When Mg2PdAg in Cmmm ((110) biaxial strain, ε_∥ = +1.2%) is calculated with PBE, the a is 4.539 Å, the b lattice parameter is 4.627 Å and the lattice parameter c is 6.722 Å. We ran PBEsol on nickel at the platinum position (site 1 of 3) in Pt3Al in P4/mbm (1/24 substitution) and found that its a is 5.416 Å, its lattice parameter c is 7.858 Å, its average bond length at the dopant site (12 nearest neighbors) is 2.674 Å and its change in average atomic volume is -0.969 %. We ran r2SCAN on zinc blende InN and found that its a is 4.999 Å, its ρ is 6.849 g/cm3, its ⟨d_NN⟩ is 2.165 Å and its In–neighbour distance averaged over the 4 closest atoms is 2.165 Å. As measured, it has a = 4.98 Å (3C, 298 K) and a density of 6.97 g/cm³ (cubic, X-ray). When C substituting for N in Mg4TiN4 in P-43m (6.25% C) is calculated with PBE, the a is 4.862 Å, the average bond length at the dopant site (5 nearest neighbors) is 2.223 Å and the change in average atomic volume is 1.087 %. We ran r2SCAN on IrWO5 in Amm2 and found that its a is 3.780 Å, its b lattice parameter is 3.930 Å and its lattice parameter c is 12.39 Å. We ran PBE on Au substituting for Cu in Zr5CuPb3 in P63/mcm (1 in 4) and found that its a is 8.807 Å, its lattice parameter c is 5.974 Å, its average bond length at the dopant site (8 nearest neighbors) is 2.854 Å and its change in average atomic volume is 0.817 %. When SmSI-type HfNCl is calculated with PBE+D3(BJ), the a is 3.564 Å and the lattice parameter c is 27.56 Å. As measured, it has a = 3.577, c = 27.711 Å (single crystal, single-crystal X-ray diffraction). When niobium at the tantalum position in BaTaS3 in P6_3/mmc (25% Nb-doped) is calculated with r2SCAN, the a is 6.923 Å, the lattice parameter c is 5.706 Å, the average bond length at the dopant site (6 nearest neighbors) is 2.500 Å and the change in average atomic volume is 0.082 %.